Simulation summary

## TiTe2 (space group P63mc)
r2SCAN+D3(BJ) results
unit cell dimension a: 3.763 Å
unit cell dimension c: 13.46 Å
mass density: 6.098 g/cm^3
average distance from each atom to its closest neighbor: 2.761 Å
mean layer spacing: 6.732 Å
experimental value: TiTe2 (P-3m1): density = 6.24 g/cm³

## Sn3S4Se2 (space group R3), two-dimensional structure, thickness of 3 layers
HSE06+D3 results
average distance from each atom to its closest neighbor: 2.587 Å
separation of the outermost nuclei along the surface normal: 15.48 Å
mean layer spacing: 6.224 Å

## wurtzite-derived Mg2PN3, substitutional Cd on the P site, 12.5% Cd doping
HSE06 results
calculated largest gap near EF: 3.007 eV
net spin magnetic moment per cell: 3 μB
maximum local spin moment: 0.663 μB
experimental value: undoped Mg2PN3 (Cmc21): band gap = 5.0 eV (powder, diffuse reflectance)

## YRh4NiGa2 (space group P4/mmm), neutral Y-on-Ga antisite (8-fold site), 32-atom supercell
r2SCAN+rVV10 results
density of states N(E) averaged over approximately EF ± 0.4 eV: 0.521 states/eV per atom
electron spin polarization in an energy window around EF: -42.00 %
net spin magnetic moment per cell: 6.403 μB
maximum local spin moment: 0.985 μB

## Fe2Ge (space group I4/mmm), (100) surface, 7.6 Å film
PBEsol results
density of states N(E) averaged over approximately EF ± 0.2 eV: 0.939 states/eV per atom
electron spin polarization in an energy window around EF: -45.06 %
maximum local spin moment: 2.478 μB

## CaCu2O3(100) (space group Pmmn), 8.1 Å thick
SG4 results
ionisation energy: 4.04 eV

## Hf2RuZn (space group P4/mmm)
LDA results
remark: doubtful: it includes the strain energy of another functional's geometry
E_f: -0.46 eV atom⁻¹

## SrMg2I6 (space group C2/m), two-dimensional structure, 1L
r2SCAN+D3(BJ) results
calculated band gap: 4.17 eV

## Pb2Cl5F (space group I4mm)
PBEsol results
effective mass of electrons: 0.35 m_e

## ordered Bi2Se0.5Te2.5 (space group P2/m)
HSE06+D3 results
calculated band gap: 0.71 eV

## Ba2Sr6Au(111) (space group Fm-3m), 21.1 Å thick
WC results
remark: doubtful: it includes the strain energy of another functional's geometry
surface energy: 0.31 J/m²

## V6CuP (space group P3)
HSE06 results
remark: doubtful: it includes the strain energy of another functional's geometry
E_f: -0.33 eV atom⁻¹

## HgZn3Se2Te2 (space group P3m1), In substituting for Zn (next to 4 Se), 1 in 12
r²SCAN results
substitution energy: 0.95 eV

## ordered Hf0.5Ti0.5Zn (space group Fm-3m), substitutional Au on the Zn site, site fraction 1/16
r²SCAN results
unit cell dimension a: 6.428 Å
avg. dopant–NN distance (8 neighbors): 2.830 Å
relative variation of the volume per atom: 0.887 %

## MnS (space group I-4m2), substitutional Cr on the Mn site, site fraction 1/16
r2SCAN+rVV10 results
net spin magnetic moment per cell: 1 μB
maximum local spin moment: 4.237 μB

## alpha-Mg2C3(001), 7.4 Å thick
SCAN results
remark: doubtful: it includes the strain energy of another functional's geometry
surface energy: 1.16 J/m²